First-principles data

- intermetallic Zr5Au3 (P4/mmm), (112) facet: DFT (r2SCAN) (remark: perhaps lowered by a distortion) surface energy γ 1.70 J/m^2
- strontium niobium oxide (Sr2Nb5O9) (P4/mmm), (001) facet: r2SCAN+rVV10 surface energy γ 1.36 J/m^2
- barium palladium tantalum oxide (Ba4PdTaO8) (Cmmm), (100) facet: DFT (r2SCAN) surface energy γ 0.79 J/m^2
- copper magnesium indium selenide (CuMg2InSe4) (I-42m): r2SCAN+rVV10 magnetic moment per atom 0.00 μB per atom
- V4SiSe4S4 (I-4m2), v_Se (q = 0): r2SCAN+rVV10 total magnetic moment change ΔM upon vacancy formation 2.04 Bohr magnetons
- intermetallic Ce2FeRu3 (R-3m), V_Fe (q = 0), under iron-rich conditions: r2SCAN+rVV10 formation enthalpy 1.67 eV
- hafnium tantalum nitride (HfTaN3) (Pnma): a search for surface states (r2SCAN) calculated extension of empty surface states into the gap from the conduction band edge 0.00 eV, calculated band gap narrowing due to occupied surface states 0.00 eV, calculated part of the energy gap Eg taken up by surface states 0.00 eV
- LiBC4N4 (lithium tetracyanoborate) (P-43m): DFT (r2SCAN) V/N 16.6 Å³ per atom
- zirconium tungsten oxide (Zr2WO6) (C2/m), (001) facet: r2SCAN+U+rVV10 surface energy γ 1.23 J/m^2
- intermetallic CaNi2Al3 (P6/mmm): DFT (r2SCAN) V/N 16.1 Å³ per atom
- KBiS2 (R-3m): DD-r2SCANH with spin-orbit coupling calculated energy gap 1.83 eV [experiment: band gap = 1.55 eV (powder, diffuse reflectance)]
- Sc2SbS (R-3m), ion: S, by: vacancy, directions: 1: r2SCAN+rVV10 (on a learned potential's structures, which DFT didn't relax again where its forces were small, with any size correction from that potential's own relaxations) diffusion barrier of sulfur vacancies along the easiest route 2.95 eV
- Zr7O11N2 (P1): r2SCAN+rVV10 magnetic moment per atom 0.00 μB per atom
- intermetallic Fe7Ir (P-6m2): DFT (r2SCAN) magnetic moment per atom 2.55 μB per atom
- Ni2CoV3(PO4)6 (R3): r2SCAN+U (remark: the magnetic order is undecided) max. atomic moment 2.59 Bohr magnetons, net magnetization 0.11 T, magnetic energy difference ΔE = E_other − EFM (lowest-energy other order) -4 meV per magnetic atom
- Nd3TaO4Cl6 (P63/m), (10-10) surface: band alignment in G0W0 (on r2SCAN's bands) (remark: 4f levels left out) G0W0 ionization potential 10.25 eV, E_vac − E_CBM (G0W0, most stable face) 3.96 eV
- cesium potassium cadmium oxide (Cs2K2Cd3O5) (P-1): DFT (r2SCAN) density 5.18 g/cm^3, energy relative to competing phases -16 meV atom⁻¹, cohesive energy Ec 2.99 eV atom⁻¹
- sodium gallium phosphide (NaGaP) (C2/m): r2SCAN+rVV10 heat of formation -0.39 eV atom⁻¹
- AgAlSiTe4 (I-4): r2SCAN+rVV10 density 5.26 g/cm^3, energy relative to competing phases -7 meV atom⁻¹, cohesive energy Ec 3.38 eV atom⁻¹
- In4SeS5 (P3m1): hybrid DFT (HSE06) calculated minimum direct energy gap 2.17 eV, calculated band gap with SOC 2.06 eV
- palladium telluride (Pd13Te2) (P-1): DFT (r2SCAN) G-modulus 30 GPa, modulus of elasticity 85 GPa
- intermetallic MgCoAl4 (Pmma), (101) facet, nonmagnetic calculation: DFT (r2SCAN) work function 4.02 eV
- scandium titanium oxide (Sc2Ti2O7) (C2/m): hybrid DFT (HSE06) valence band complexity factor Nv*K* from HSE06 4.6, HSE06 hole effective mass along the lightest direction 0.80 m₀, maximum effective mass of holes over all directions with the HSE06 hybrid functional 4.76 m₀, HSE06 minimum direct VB1–VB2 splitting near the VBM 0.16 eV, assured valence-band Fermi surface complexity factor Nv*K* from HSE06 1.4, assured valence-band density of states effective mass at the HSE06 level 1.96 m₀
- Hf3Ni4As4 (Immm): DFT (r2SCAN) V/N 14.9 Å³ per atom